Within LDA, AlB3N2As2 in Imm2 is found to have an electronic density of states near the Fermi level (within about 0.2 eV) of 0.041 states/eV per atom.

WMoO6 in P4/mmm was studied in GGA-PBE (remark: doubtful), where its electronic density of states near the Fermi level (within about 0.2 eV) equals 0.121 states/eV per atom.

Pd2CoNiGe2 in P-6m2 was studied in GGA-PBE, where its electronic density of states near the Fermi level (within about 0.2 eV) equals 0.588 states/eV per atom.

Within r²SCAN, tetragonal TaBiPb2O6 in No. 123 is found to have an electronic density of states near the Fermi level (within about 0.2 eV) of 0.148 states/eV per atom.

Within GGA-PBEsol, trigonal AlNbAs2 in No. 156 (at 12 GPa) (remark: doubtful: the k-mesh, or the interpolation on it, may be too coarse) is found to have an electronic density of states near the Fermi level (within about 0.2 eV) of 0.807 states/eV per atom and a Fermi velocity averaged over the Fermi surface of 3.743 10⁵ m/s.

Within GGA-PBE, rock-salt TiN in No. 225 (+5.4% shear strain between [110] and [001]) is found to have an electronic density of states near the Fermi level (within about 0.2 eV) of 0.427 states/eV per atom, a Fermi velocity averaged over the Fermi surface of 6.893 10⁵ m/s, an elastic strain energy of 13.65 meV/atom and a σ_shear of 8.585 GPa.

A sheet of ReMoS4 (-0.8% biaxial strain in its plane) was studied in PW91+SOC, where its electronic density of states near the Fermi level (within about 0.2 eV) equals 0.515 states/eV per atom.

WTaS3Te in P3m1 (on the lattice of WReS3Te) was studied in PBE+D3(BJ), where its electronic density of states near the Fermi level (within about 0.2 eV) equals 0.428 states/eV per atom.

β-MnO2 was studied in GGA-PBE, where its electronic density of states near the Fermi level (within about 0.2 eV) equals 0.207 states/eV per atom and its largest on-site spin moment equals 2.455 Bohr magnetons. When MnO2 (P42/mnm) is measured, the ordered moment is 2.34 μB (rutile, for Mn, neutron scattering).

Within GGA-PBEsol, AgAl in P-6m2 is found to have an electronic density of states near the Fermi level (within about 0.2 eV) of 0.248 states/eV per atom and a Fermi velocity averaged over the Fermi surface of 10.15 10⁵ m/s.

MnVAs2 in P-3m1 (on the lattice of MnVSb2) was studied in GGA-PBEsol, where its electronic density of states near the Fermi level (within about 0.2 eV) equals 1.003 states/eV per atom, its Fermi velocity averaged over the Fermi surface equals 2.352 10⁵ m/s, its spin polarisation in the vicinity of the Fermi level equals 53.24 % and its largest on-site spin moment equals 3.581 Bohr magnetons.

monoclinic Ni3PdSi4 in No. 6 (+2% biaxial strain in the (001) plane) was studied in GGA-PBE, where its electronic density of states near the Fermi level (within about 0.2 eV) equals 0.261 states/eV per atom.

cubic Al in No. 225 was studied in LDA, where its electronic density of states near the Fermi level (within about 0.2 eV) equals 0.378 states/eV per atom and its Fermi velocity averaged over the Fermi surface equals 15.00 10⁵ m/s.

NiAs-type BiRh was studied in LDA, where its electronic density of states near the Fermi level (within about 0.2 eV) equals 0.576 states/eV per atom and its Fermi velocity averaged over the Fermi surface equals 7.004 10⁵ m/s.

cubic ZrSe2 in No. 225 was studied in PBE+D3(BJ) (remark: doubtful), where its electronic density of states near the Fermi level (within about 0.2 eV) equals 0.493 states/eV per atom.

Within GGA-PBE, monoclinic NiNaSe2 in No. 15 (+2% biaxial strain in the (001) plane, other dimensions held) is found to have an electronic density of states near the Fermi level (within about 0.2 eV) of 0.815 states/eV per atom, an elastic strain energy of 3.826 meV/atom and an avg. in-plane stress (+ = tension) of 1.250 GPa.